Simulation summary

Task: estimate the optB88-vdW result for tetragonal CsAgC2 (P4/mmm, #123).
Answer: CBM effective mass 0.50 m_0

Q: What does PET-OMAD-S (machine-learned potential) give for trigonal MgZn2SeTe2 (P3m1, #156)?
A: The Hill shear modulus is 18.83 GPa, the aggregate Young's modulus Y (VRH) is 49.75 GPa, the elastic stiffness constant C11 is 73.56 GPa, the elastic stiffness constant C12 is 32.42 GPa, the elastic stiffness constant C13 is 29.07 GPa and the elastic stiffness constant C33 is 88.68 GPa.

Task: estimate the DFT (PBEsol) result for Rb2NaInI3Cl (Pm).
Answer: formation enthalpy -1.4 eV/atom

Task: estimate the r2SCAN meta-GGA result for cubic PbTiF6 (Fm-3m, #225) (on the lattice of CaTiF6).
Answer: min. optical phonon freq. at Γ (imag. as negative) -134.5 cm^-1

Task: estimate the MACE-MPA-0 (machine-learned potential) result for hexagonal HfAuAl (P-6m2, #187) (remark: without LO-TO splitting).
Answer: top zone-centre optical mode 327 cm^-1

Q: What does vdW-DF3-opt1 give for Ba2Al2Se5 (P-3m1)?
A: The mean atomic volume is 30 Å^3/atom.

Task: estimate the optB88-vdW result for orthorhombic PbSn3Se4 (Cmmm, #65).
Answer: mean atomic volume 29 Å^3/atom

Q: What does DFT (PBEsol) give for hexagonal La2Ni2SiP (P-6m2, #187)?
A: The Hill-averaged Poisson ratio is 0.330, the speed of sound (longitudinal, polycrystalline) is 5.011 km/s, the polycrystalline shear wave velocity is 2.524 km/s and the Debye temperature derived from elastic moduli is 314.7 K.

Q: What does vdW-DF3-opt1 give for orthorhombic Sc2AgGa3 (Pmm2, #25) (at 4 GPa)?
A: The average DOS within approximately ±0.2 eV of the Fermi level is 0.559 states/eV per atom.

Task: estimate the HSE06 hybrid DFT result for PbCd2Te3 (Pmn21).
Answer: formation enthalpy -0.5 eV/atom

Task: estimate the PET-MAD-S 1.6 (machine-learned potential) result for tetragonal KAuSe2 (P4/mbm, #127) (-2% biaxial strain in the (100) plane).
Answer: mean atomic volume 27 Å^3/atom
Experiment gives unstrained KAuSe2 (P4/mbm) a volume of 27.16 Å³/atom (diffraction).

Task: estimate the r2SCAN meta-GGA result for tetragonal KLiMgTe2 (I-4m2, #119).
Answer: lattice parameter a 4.541 angstrom, c 15.06 angstrom, theoretical density 3.482 g/cc and average nearest-neighbour interatomic distance 3.012 angstrom

Q: What does HSE06 hybrid DFT give for orthorhombic ordered Sc0.5In0.5ZrN2 (Cmmm, #65)?
A: The formation enthalpy is -1.3 eV/atom.

Q: What does DFT (PBEsol) give for trigonal ordered Sr0.5Ca0.5HgSn (P3m1, #156)?
A: The mean atomic volume is 27 Å^3/atom.

Task: estimate the r2SCAN+D3(BJ) result for monoclinic ScSbO4 (P2_1/c, #14).
Answer: formation enthalpy -2.6 eV/atom

Q: What does r2SCAN meta-GGA give for orthorhombic ordered Al1.5Ga0.5CO (Fmm2, #42) (remark: without LO-TO splitting)?
A: The top zone-centre optical mode is 825 cm^-1.